Benchmark for RbGdW2O8 (C2/c)

Volume. Calculations give 13.61 Å³/atom with r²SCAN, 13.61 Å³/atom with r2SCAN+U, 13.4 Å³/atom with r2SCAN+U+rVV10 and 14.35 Å³/atom with PBE+U. In the lab it is 13.53 Å³/atom (293 K, diffraction).